HSE06 predicts that the (10-10) surface of ZrCoC [P-62m] (10.3 Å film) (remark: doubtful: the cells may be in different spin or electronic states, so their differences needn't come from the stated change) has a near-Fermi-level density of states (DOS, window half-width ≈ 0.2 eV) of 0.106 states/eV per atom, a near-EF spin polarization of 57.87 % and a highest spin moment of any atom of 1.806 Bohr magnetons. HSE06 predicts that Zn2MgSSe2 [#8] has an incompressibility of 61 GPa. LDA predicts that vanadium monosulfide(11-20) surface [#187] (slab thickness = 7.8 Å) has a workfunction of 4.21 eV. HSE12s gives the (110) surface of CrZn4 [I4/m] (12.6 Å film) a net magnetic moment μ of 0.80 μ_B/atom. In experiments on undoped ZnS (2H, P63mc), the band gap is 3.91 eV (2 K, gap at Gamma). HSE06 predicts that Cr substituting for Zn in wurtzite ZnS [P63mc] (1 in 18) has a computed max. energy gap near EF of 1.099 eV, a computed energy gap between occupied and unoccupied states of 1.093 eV, a total magnetization of the cell of 4 Bohr magnetons and a highest spin moment of any atom of 3.604 Bohr magnetons. PBEsol gives Na10KCsAs4 [#12] a cell volume per atom of 31.6 A^3/atom. HSE06 predicts that a neutral vacancy on the Pt sublattice (V_Pt) (site 2 of 2) in Al4Cu3Pt2 [#10] (36-atom simulation cell, with respect to the elemental phases) (remark: doubtful: it includes the strain energy of another functional's geometry) has a formation energy E_f of 2.31 eV. DD-RSH-CAM gives Mo substituting for Te (Mo_Te) (site 3 of 5) in In7Te10 [#155] (1 in every 20 substituted) a computed max. energy gap near EF of 1.380 eV, a computed energy gap between occupied and unoccupied states of 1.380 eV, a total magnetization of the cell of 4 Bohr magnetons and a highest spin moment of any atom of 3.576 Bohr magnetons. As measured, SrY2O4 (Pnma) has a band gap of 6.1 eV (vacuum-ultraviolet reflectance). DD-r²SCANH predicts that SrY2O4 [I41/amd] has a computed max. energy gap near EF of 6.612 eV and a computed energy gap between occupied and unoccupied states of 6.612 eV. HSE06 predicts that the (100) surface of Au2Cu2SnBi [I4mm] (8.4 Å film) (remark: doubtful) has a near-Fermi-level density of states (DOS, window half-width ≈ 0.2 eV) of 0.310 states/eV per atom. HSE06 predicts that CoTi5(10-10) surface [#194] (slab thickness = 9.4 Å) has a near-Fermi-level density of states (DOS, window half-width ≈ 0.2 eV) of 0.732 states/eV per atom. In experiments on SnPbS2 (teallite, Pnma), the density is 6.4 g/cm³. r2SCAN gives SnPbS2 [#123] a lattice parameter along the a axis of 4.172 Å, a c-axis lattice parameter of 5.896 Å, a mass per unit volume of 6.312 g/cm³, a mean nearest-neighbor separation of 2.948 Å and a mean nearest-neighbour (NN) distance of sulfur for a coordination number of 6 of 2.949 Å. HSE06 predicts that FeNb2B2 [#127] has a near-Fermi-level density of states (DOS, window half-width ≈ 0.4 eV) of 0.235 states/eV per atom, a near-EF spin polarization of -9.66 % and a highest spin moment of any atom of 2.945 Bohr magnetons. N12 gives CuZr4As(101) surface [#124] (slab thickness = 4.1 Å) a near-Fermi-level density of states (DOS, window half-width ≈ 0.2 eV) of 1.149 states/eV per atom. BEEF-vdW predicts that Cl substituting for S (Cl_S) (site 2 of 3) in Sc5GeS5 [#12] (1 in every 20 substituted) has a near-Fermi-level density of states (DOS, window half-width ≈ 0.4 eV) of 0.270 states/eV per atom. r²SCAN+D3(BJ) gives a neutral In-on-Ga antisite (site 3 of 3) in InGaSeTe [P3m1] (36-atom cell, from the pure elements) a formation energy E_f of -0.29 eV. HSE06 gives Mn substituting for Sn in CaLa2SnN [P2/m] (1 in 6) a near-Fermi-level density of states (DOS, window half-width ≈ 0.4 eV) of 0.323 states/eV per atom, a near-EF spin polarization of -10.97 %, a total magnetization of the cell of 4.417 Bohr magnetons and a highest spin moment of any atom of 5.004 Bohr magnetons. SG4 gives La substituting for Y (La_Y) (14-fold site) in InPd4Y5 [#123] (1 in every 20 substituted) (remark: doubtful: it includes the strain energy of another functional's geometry) a ΔE_sub of 0.37 eV. SevenNet-0 (machine-learned potential) predicts that Cl substituting for S (site 2 of 2) in AgAlS2 [Pna21] (1 in 16) has a ΔE_sub of -0.31 eV. PBEsol predicts that In6Ag7(10-11) surface [#166] (slab thickness = 4.8 Å) has a specific surface energy of 0.79 J/m^2. r²SCAN+rVV10 gives neutral Ti on the Cu site (Ti_Cu) (12-fold site) in Cu4Ti3Si2 [#189] (27 atoms/cell) a near-Fermi-level density of states (DOS, window half-width ≈ 0.4 eV) of 0.577 states/eV per atom. BEEF-vdW gives the (001) surface of YCu4 [I4/mmm] (6.7 Å film) a workfunction of 3.69 eV. PBEsol gives Co2SrSb2(101) surface [#139] (slab thickness = 4.0 Å) (remark: doubtful) a net magnetic moment μ of 0.30 μ_B/atom. PBEsol gives a neutral Ti vacancy in Ti3IrRhIn3 [P-6] (24-atom cell, from the pure elements) a formation energy E_f of 2.63 eV. LDA predicts that Ni2FeCa4C5 [#12] (remark: not the ground state; doubtful: it includes the strain energy of another functional's geometry) has a heat of formation of -0.07 eV/atom. HSE06 gives Cd substituting for Ag (Cd_Ag) in HgAgRbSe2 [#12] (1 in every 6 substituted) a computed max. energy gap near EF of 0.768 eV and a computed energy gap between occupied and unoccupied states of 0.000 eV. HSE12 gives MoNb2 [#139] a near-Fermi-level density of states (DOS, window half-width ≈ 0.2 eV) of 0.671 states/eV per atom and a mean magnitude of the group velocity on the Fermi surface of 6.554 10⁵ m/s. Measurements on Sb2OS2 (kermesite, P-1) find a refractive index of 2.75 (at 589 nm, anisotropic crystal). PBEsol predicts that Sb2OS2 [Cmc21] has a strong-absorption onset (α = 10 μm⁻¹) of 1.608 eV, an optical reflectivity at a wavelength of 589 nm of 47.03 %, a refractive index at 589 nm of 4.612, an optical extinction coefficient at a wavelength of 589 nm of 1.826, a refractive index at 193 nm of 1.302 and an optical extinction coefficient at a wavelength of 193 nm of 1.816. LAK gives Ag2Zn4AlGaO8 [Amm2] (remark: doubtful: it includes the strain energy of another functional's geometry) a heat of formation of -1.78 eV/atom. PBEsol gives VTi2C3(100) surface [#139] (slab thickness = 4.5 Å) a specific surface energy of 3.82 J/m^2. PBEsol predicts that Ta2TiHfGe2(100) surface [#107] (slab thickness = 7.6 Å) has a computed band-gap energy of 0.00 eV. r2SCAN predicts that quaternary Heusler SnCoRhMn(110) surface (slab thickness = 6.4 Å) has a net magnetic moment μ of 1.41 μ_B/atom.